When TaVFe4 (F-43m) is calculated with LDA (remark: doubtful), the electronic DOS in a window of about ±0.4 eV centered on the Fermi energy is 1.564 states/eV per atom and the spin polarization around the Fermi energy is -5.34 %. When MgV2O4 (P3m1) is calculated with vdW-DF-cx, the electronic DOS in a window of about ±0.4 eV centered on the Fermi energy is 0.568 states/eV per atom, the spin polarization around the Fermi energy is 84.59 % and the maximum atom-resolved spin moment is 1.906 μ_B. As measured, MgV2O4 (tetragonally distorted spinel, I-4m2) has an ordered moment of 0.47 μB (for V, neutron diffraction).